1. cubic Fe₃NaO₅ [No. 196]: r²SCAN+U calculated density 3.53 g/cm3, energy above the convex hull of competing phases 157 meV atom⁻¹
2. boron trioxide-II, (100) slab: r²SCAN+rVV10 surface formation energy 1.07 J/m²; vs experiment: B2O3 (phase not stated): mean surface energy 0.096 J/m² (solid)
3. orthorhombic AlLiN₄W₂ [No. 58]: HSE theoretical energy gap 1.31 eV
4. orthorhombic As₂CoSc₃ [No. 62], (101) slab, nonmagnetic calculation: r²SCAN surface formation energy 1.23 J/m²
5. monoclinic CaIn₈Na₁₀S₂₀Ti [No. 3]: HSE theoretical energy gap 2.37 eV
6. CrMn4C3 [Cmcm], double counting: fixed, bands: pbesol, kelvin: 600: PBEsol+DMFT at 600 K with a fixed double counting, paramagnetic paramagnetic DMFT band gap 0.0 eV, maximum persistent local magnetic moment along one axis in the paramagnetic state (DMFT) 2.33 μ_B, maximum instantaneous local moment along a single axis (DMFT) 2.87 μ_B
7. CrRuSbO7 [P-1]: r²SCAN+U+rVV10 (remark: the magnetic order is undecided) magnetic moment per atom 0.00 μB/atom
8. tetragonal Bi₉Co₂La₉ [No. 139]: GGA-PBEsol compression modulus 56 GPa
9. orthorhombic FeScSi [No. 62], (201) slab: r²SCAN surface formation energy 2.04 J/m²
10. orthorhombic HfO₄Pb₂ [No. 55]: r²SCAN+rVV10 formation energy per atom -2.35 eV/atom
11. tetragonal AgMg₃Sb₃ [No. 129]: r²SCAN+rVV10 magnetic moment per atom 0.00 μB/atom
12. monoclinic CoFeSi [No. 12]: r²SCAN (remark: the magnetic order is undecided) magnetic moment per atom 0.00 μB/atom
13. rhombohedral Co₃NiTa₂ [No. 166], (20-25) slab: r²SCAN surface formation energy 2.91 J/m²
14. monoclinic HfLaO₆Sb [No. 11]: r²SCAN+rVV10 calculated density 7.39 g/cm3, cohesive energy Ec 6.45 eV/atom
15. monoclinic Cu₅FO₄ [No. 13]: r²SCAN average volume per atom 11.1 Å^3/atom
16. AlWO5 [Pmm2]: r²SCAN+rVV10 calculated density 5.76 g/cm3, energy above the convex hull of competing phases 159 meV atom⁻¹, cohesive energy Ec 6.15 eV/atom
17. hexagonal Mg₂O₈V₃ [No. 186]: r²SCAN+U shear modulus 69 GPa, elastic modulus (E) 181 GPa
18. hexagonal copper gallium oxide [No. 187], nonmagnetic calculation: r²SCAN+U average volume per atom 10.4 Å^3/atom; vs experiment: CuGaO2 (R-3m): volume 11.32 Å³/atom (diffraction)
19. orthorhombic Ir₃O₅ [No. 51]: r²SCAN (remark: the magnetic order is undecided) magnetic moment per atom 0.01 μB/atom
20. Y2Se3 [Immm], no spin: r²SCAN+rVV10 theoretical minimum vertical gap between the valence and conduction bands 2.20 eV
21. triclinic AgAsCu₂O₄ [No. 2]: r²SCAN+rVV10 formation energy per atom -0.85 eV/atom
22. Te3SeO12 [R-3]: r²SCAN+rVV10 magnetic moment per atom 0.00 μB/atom
23. LiNbO3-type ZnSnO3 [R3c]: HSE magnetic moment per atom 0.00 μB/atom
24. monoclinic Al₂MgSe₄ [No. 12]: r²SCAN average volume per atom 21.4 Å^3/atom